Formula & Space group & System & Functional & Remark & Result & measured \\
\hline
ordered MoTaS₂.₅Te₁.₅ & P3m1, #156 & - & rVV10 & doubtful & density of states within about 0.4 eV of the Fermi level 0.448 states/eV per atom; spin polarisation near the Fermi level -1.99 % & - \\
Ti₄Mo & R3̄m, #166 & - & r2SCAN & - & density 5.726 g/cm³; mean distance to the nearest neighbour 2.600 Å; lattice constant a 4.577 Å; lattice constant c 13.78 Å; mean distance from the Ti site to its first shell of neighbours 2.907 Å & - \\
anticotunnite lithium oxide & - & at 8 GPa & LAK & - & electron effective mass 1.11 electron masses & - \\
SnTe (tin telluride) & Pnma, #62 & uniaxial strain ∥ [010]: +1%, transverse dimensions constant & r2SCAN+rVV10 & - & calculated smallest direct gap 0.758 eV & unstrained SnTe (rock-salt, Fm-3m): band gap 0.3 eV (0 K, direct) \\
Fe6InSi & R-3m & on the lattice of Fe6AlSi & r2SCAN & - & magnetic moment 1.73 μB per atom & - \\
Sc₈ZrC₆ & R3̄, #148 & at 1.5 GPa & r2SCAN+SOC & - & density of states within about 0.4 eV of the Fermi level 0.423 states/eV per atom & - \\
AuCuIn₂Bi₄ & P3m1, #156 & - & BEEF-vdW & - & volume 29.5 Å³ per atom & - \\
TlInCdGeTe4 & I222 & - & PET-MAD-S 1.6 (machine-learned potential) & without LO-TO splitting & highest zone-center phonon 218 cm⁻¹ & - \\
ordered WSe₀.₂₅Te₁.₇₅ & Pm, #6 & - & r2SCAN+rVV10 & - & volume 25.2 Å³ per atom & - \\
In3Ga3PSb5 & Pm & +0.8% uniaxial strain along [001] & PBEsol & - & volume 30.1 Å³ per atom & - \\
C₁₄H₂₀AgF₁₂N₂O₂ & P2/c, #13 & - & SevenNet-l3i5+D3(BJ) (machine-learned potential) & - & formation energy -0.70 eV per atom & - \\
Mg₂SnZnO₄ & P2/m, #10 & - & r2SCAN & - & calculated smallest direct gap 1.487 eV & - \\
Ti₄FeCo₃ & I4/mmm, #139 & I4/mmm site ordering, fraction of unlike pairs = 42% & BEEF-vdW & doubtful: it includes the strain energy of another functional's geometry & formation energy -0.37 eV per atom & - \\
Co₅Cu₄Ge₂Sb & P3m1, #156 & - & r2SCAN & - & density of states within about 0.4 eV of the Fermi level 0.607 states/eV per atom; spin polarisation near the Fermi level -52.58 %; largest spin moment on one atom 1.791 μB & - \\
ordered Ta₀.₂₅Nb₀.₇₅CoP & Pm, #6 & at 9 GPa & r2SCAN & - & volume 12.2 Å³ per atom & - \\
CsCl-type cobalt monosilicide & Pm3̄m, #221 & [111] axis strained uniaxially by -0.5% & r2SCAN & - & magnetic moment 0.46 μB per atom & - \\
NaNi₂AlSe₄ & I4̄2m, #121 & - & PBEsol & - & density 4.893 g/cm³; mean distance to the nearest neighbour 2.398 Å; lattice constant a 6.212 Å; lattice constant c 8.499 Å; mean distance from the Ni site to its 4 nearest neighbours 2.333 Å & - \\
Ba₂InP₂ & Cmc2₁, #36 & (001) biaxial strain, ε = +1% & LDA & doubtful & density of states within about 0.2 eV of the Fermi level 0.313 states/eV per atom & - \\
Hf₂GaN & P6₃/mmc, #194 & - & PBEsol & - & elastic constant C33 276.3 GPa; elastic constant C44 124.3 GPa; Poisson's ratio (Hill average) 0.239; longitudinal speed of sound in a polycrystal 5.111 km/s; transverse speed of sound in a polycrystal 2.992 km/s; elastic Debye temperature 399.4 K & - \\
MoAs₂ (molybdenum diarsenide) & Cmc2₁, #36 & (001) biaxial strain, ε = -2% & r2SCAN-L & - & volume 16.9 Å³ per atom & unstrained MoAs2 (C2): volume 16.77 Å³/atom (diffraction) \\
Ti₄Nb₄Ta₄CoCu₃ & P4̄3m, #215 & - & PBEsol & - & density of states within about 0.4 eV of the Fermi level 0.979 states/eV per atom; spin polarisation near the Fermi level -2.70 %; largest spin moment on one atom 0.892 μB & - \\
CuCr₂S₄ (copper thiochromite) & P2/m, #10 & - & PET-OMat-S (machine-learned potential) & - & energy relative to the I41/amd structure 93.29 meV/atom & - \\
SnZnHf₂O₆ & R3, #146 & - & rev-vdW-DF2 & - & formation energy -2.72 eV per atom & - \\
UGeSe & I4/mmm, #139 & [001] axis strained uniaxially by +1% & PBEsol+SOC & doubtful & magnetic moment 0.44 μB per atom & - \\